First-principles data

Calculations on TlTiSbO$_{6}$ in #149 with hybrid DFT (HSE06) yield a theoretical E$_{g}$^dir of 3.21 eV.
With hybrid DFT (HSE06), we obtain for Y$_{3}$GaO$_{6}$ in #36 a theoretical E$_{g}$^dir of 5.60 eV, a mass density of 5.44 g cm⁻³ and a formation energy with respect to competing phases of 6 meV/atom. When Y3GaO6 (Cmc21) is measured, the band gap is 5.49 eV (powder, UV-visible absorption).
Calculations on In$_{2}$SiI$_{8}$ in #12 with hybrid DFT (HSE06) yield a theoretical E$_{g}$^dir of 2.24 eV.
With hybrid DFT (HSE06), we obtain for Cu$_{2}$SnSeS$_{2}$ in #9 a theoretical E$_{g}$^dir of 0.74 eV, a theoretical electronic band gap E$_{g}$ with SOC included of 0.74 eV, a mass density of 5.03 g cm⁻³ and a formation energy with respect to competing phases of -6 meV/atom.
Calculations on Sb$_{3}$AsTe$_{6}$ in #26 with hybrid DFT (HSE06) yield a theoretical E$_{g}$^dir of 0.76 eV and a theoretical electronic band gap E$_{g}$ with SOC included of 0.52 eV.
Calculations on Ba$_{2}$P$_{2}$S$_{5}$ in #29 with hybrid DFT (HSE06) yield a theoretical E$_{g}$^dir of 2.35 eV and a theoretical electronic band gap E$_{g}$ with SOC included of 2.33 eV.
With hybrid DFT (HSE06), we obtain for Zn2Sn3O8 in P4332 a theoretical E$_{g}$^dir of 3.65 eV, a mass density of 6.26 g cm⁻³ and a formation energy with respect to competing phases of 33 meV/atom.
With hybrid DFT (HSE06), we obtain for CsTbZnSe$_{3}$ in #63 (remark: 4f levels left out) a theoretical E$_{g}$^dir of 3.06 eV and a theoretical electronic band gap E$_{g}$ with SOC included of 2.88 eV.
Calculations on TlGaSe$_{2}$ in #140 with hybrid DFT (HSE06) yield a theoretical E$_{g}$^dir of 0.93 eV and a theoretical electronic band gap E$_{g}$ with SOC included of 0.73 eV. As measured, TlGaSe2 (C2/c) has a band gap of 1.93 eV.
Calculations on KSbTeO$_{6}$ in #74 with hybrid DFT (HSE06) yield a theoretical E$_{g}$^dir of 3.32 eV, a theoretical electronic band gap E$_{g}$ with SOC included of 2.99 eV, a mass density of 4.91 g cm⁻³ and a formation energy with respect to competing phases of 11 meV/atom.
Calculations on TiV$_{2}$O$_{4}$ in #65 with hybrid DFT (HSE06) yield a theoretical E$_{g}$^dir of 1.38 eV.
Calculations on Ba$_{2}$La$_{2}$O$_{5}$ in #12 with hybrid DFT (HSE06) yield a theoretical E$_{g}$^dir of 4.35 eV.
With hybrid DFT (HSE06), we obtain for CuCdGaS3 in P-4 a theoretical E$_{g}$^dir of 1.82 eV and a theoretical electronic band gap E$_{g}$ with SOC included of 1.82 eV.
Calculations on PrTi$_{6}$As$_{7}$O$_{24}$ in #1 with hybrid DFT (HSE06) (remark: 4f levels left out) yield a theoretical E$_{g}$^dir of 3.34 eV and a theoretical electronic band gap E$_{g}$ with SOC included of 3.34 eV.
Calculations on Cr2GeO6 in P42/mnm with hybrid DFT (HSE06) yield a theoretical E$_{g}$^dir of 0.88 eV.
With hybrid DFT (HSE06), we obtain for NaZr$_{2}$N$_{3}$O$_{12}$ in #167 (NSP calculation) a theoretical E$_{g}$^dir of 4.92 eV and a mass density of 3.35 g cm⁻³.
Calculations on AgAsS in #62 with hybrid DFT (HSE06) yield a theoretical E$_{g}$^dir of 0.71 eV and a theoretical electronic band gap E$_{g}$ with SOC included of 0.59 eV.
Calculations on In7GeIrO8 in F-43m with hybrid DFT (HSE06) yield a theoretical E$_{g}$^dir of 1.44 eV.
With hybrid DFT (HSE06), we obtain for SrPbO2 in P21/m a theoretical E$_{g}$^dir of 1.98 eV.
With DFT (r2SCAN), we obtain for MnAl$_{2}$Si in #136 a theoretical E$_{g}$^dir of 0.57 eV.
Calculations on Zn$_{3}$Ga$_{2}$Se$_{6}$ in #5 with hybrid DFT (HSE06) yield a theoretical E$_{g}$^dir of 2.16 eV and a theoretical electronic band gap E$_{g}$ with SOC included of 2.06 eV.
Calculations on SrNiTeO$_{6}$ in #149 with hybrid DFT (HSE06) yield a theoretical E$_{g}$^dir of 3.29 eV.
Calculations on HgZnTe$_{2}$ in #115 with r2SCAN+rVV10 yield a theoretical E$_{g}$^dir of 0.51 eV.
With HSE06+D3, we obtain for Sb$_{2}$SiS$_{4}$ in #166 a theoretical E$_{g}$^dir of 0.42 eV, a theoretical electronic band gap E$_{g}$ with SOC included of 0.36 eV, a mass density of 4.49 g cm⁻³ and a formation energy with respect to competing phases of 331 meV/atom.